DFT results

Formula; Symmetry; System; Theory; Remark; Result; experiment
Be₂SbN₃; Cmc2₁, no. 36; -; HSE06; -; calculated band gap 3.23 eV; -
Au₅CoCu₄Bi₂; Cm, no. 8; -; PBEsol; not the ground state; "density 14.07 g/cm³; mean distance to the nearest neighbour 2.619 Å; lattice constant a 15.38 Å; lattice constant b 3.436 Å; lattice constant c 8.261 Å; β of the conventional cell 111.9 °"; -
Mo₂N; P3̄1m, no. 162; -; r2SCAN+rVV10; -; volume 12.1 Å³/atom; Mo2N (I41/amd): volume 11.76 Å³/atom (diffraction)
Mg₂ScVO₆; R3, no. 146; -; PBEsol; doubtful; hole mass (harmonic mean over directions) 3.276 m_e; -
In2Sc3Ga2As7; I4mm; -; MACE-MPA-0 (machine-learned potential); -; lowest optical phonon at the zone centre (negative if imaginary) -29.13 cm⁻¹; -
RhIn2; Fmmm; -; r²SCAN; -; "transverse speed of sound in a polycrystal 2.202 km/s; elastic Debye temperature 265.7 K"; -
H3Te2; P1; -; rev-vdW-DF2; -; bulk modulus 9 GPa; -
C₂H₄Sb₄; P2₁/c, no. 14; -; HSE06+D3(BJ); -; density of states within about 0.4 eV of the Fermi level 0.118 states/eV per atom; -
beta-SnS; -; +1% biaxial strain in the (001) plane; r²SCAN; -; calculated band gap 0.46 eV; unstrained SnS (orthorhombic (GeS-type, Pnma)): band gap 1.09 eV (single crystal, 300 K, optical absorption)
TaNbWMo; P4̄3m, no. 215; -; PBEsol; -; "longitudinal speed of sound in a polycrystal 5.096 km/s; transverse speed of sound in a polycrystal 2.501 km/s; elastic Debye temperature 329.1 K"; -
ZrSnSe2Te2; P2/m; -; rVV10; -; lowest optical phonon at the zone centre (negative if imaginary) 23.75 cm⁻¹; -
Cu₉InSn₂; P4/mmm, no. 123; -; r²SCAN; -; density of states within about 0.4 eV of the Fermi level 0.278 states/eV per atom; -
La₂S₂HF; Ama2, no. 40; -; PET-MAD-S 1.6+D3(BJ) (machine-learned potential); -; bulk modulus 83 GPa; -
V₃ZnN₂; P6₃/mmc, no. 194; -; PET-MAD-S 1.6 (machine-learned potential); -; lowest optical phonon at the zone centre (negative if imaginary) 65.98 cm⁻¹; -
BaCu₂Se₂; Pnma, no. 62; +1.5% biaxial strain in the (001) plane; CHGNet 0.3.0 (machine-learned potential); -; volume 22.5 Å³/atom; unstrained BaCu2Se2 (Pnma): volume 21.78 Å³/atom (diffraction)
CuBSSe; Cc; +1.6% biaxial strain in the (100) plane, other dimensions held; sX-LDA; -; "calculated smallest direct gap 2.424 eV; median energy of the optical transitions 6.333 eV"; -